Computed values

formula & space group & system & method & remark & result & expt. \\
\hline
hexagonal SrGaSn(0001) & P6$_3$/mmc, hexagonal & - & GGA-PBEsol & - & surface energy per unit area 0.8 J/m2 & - \\
tetragonal ordered Ga$_{0.5}$Al$_{0.5}$P & P-4m2, tetragonal & - & r²SCAN+rVV10 & - & incompressibility 91 GPa & - \\
tetragonal Nb$_5$Pd$_4$P$_4$(301) & I4/m, tetragonal & - & r2SCAN meta-GGA & - & surface energy per unit area 1.8 J/m2 & - \\
orthorhombic DyMnSi & Pnma, orthorhombic & - & r2SCAN meta-GGA & - & incompressibility 86 GPa & - \\
tetragonal Hf$_5$CoSb$_2$ & I4/mcm, tetragonal & - & r2SCAN meta-GGA & - & largest site-resolved magnetic moment 1.35 μ_B; J$_s$ 0.15 T; spin polarization ratio at the Fermi energy (absolute value) 5 %; energetic preference for ferromagnetism over the lowest-lying alternative ordering 4 meV per magnetic atom & - \\
hexagonal Y$_3$InN$_2$(0001) & P6$_3$/mmc, hexagonal & - & r2SCAN meta-GGA & on the Y side of (0001), next to Y & r2SCAN final-state (FS) energy of H$_2$ split into neighbouring adsorbates -2.43 eV & - \\
monoclinic Hg$_2$CdTe$_2$S & Cc, monoclinic & - & r²SCAN+rVV10 & - & theoretical band gap E$_g$ 0.1 eV & - \\
Fe7Pt & Im-3m & (110) surface & RPBE & - & DFT (RPBE) adsorption energy for O* -0.77 eV; DFT (RPBE) adsorption energy for C* 1.29 eV; RPBE adsorption energy difference E$_{ads}$(C) − E$_{ads}$(O) 2.055 eV & - \\
tetragonal LaBiTe(001) & P4/nmm, tetragonal & - & r2SCAN meta-GGA & - & work function φ 5.2 eV & - \\
triclinic IrSb$_{16}$Si$_{15}$Te$_{48}$ & P1, triclinic & - & r²SCAN+rVV10 & - & theoretical band gap E$_g$ 0.1 eV & - \\
monoclinic MnSbSe$_4$ & P2/m, monoclinic & - & r²SCAN+rVV10 & - & formation energy per atom -0.4 eV/atom & - \\
triclinic YPSe$_4$ & P-1, triclinic & - & optB86b-vdW & - & interlayer sliding barrier 8.00 meV/Å² & - \\
BiGaO3 & Pcca & (010) surface & band alignment in G0W0 (on r²SCAN's bands) & about 1.7 eV more on a face of like energy & E$_{vac}$ − E$_{VBM}$ at the G0W0 level 5.87 eV; EA (G0W0) 2.39 eV; hole driving force for water oxidation (G0W0, pH 7) 0.62 eV & - \\
orthorhombic Dy$_2$OS$_2$ & Pnma, orthorhombic & - & r2SCAN meta-GGA & - & volume per atom 20 A^3/atom & volume = 19.77 Å³/atom (diffraction) \\
Ca2Pt2Ga & C2/c & - & r²SCAN+rVV10 & - & mass per unit volume 8.62 g/cm³; energy above the lowest-energy combination of other phases -57 meV/atom; atomization energy per atom 4.95 eV/atom; electronic density of states at the Fermi level N(E$_F$) 0.29 per eV per atom & - \\
orthorhombic vanadium pentoxide & Pnma, orthorhombic & - & GW (G0W0 from r²SCAN) & - & theoretical band gap E$_g$ 3.8 eV & V2O5 (Pmmn): optical gap = 2.31 eV (powder, diffuse reflectance) \\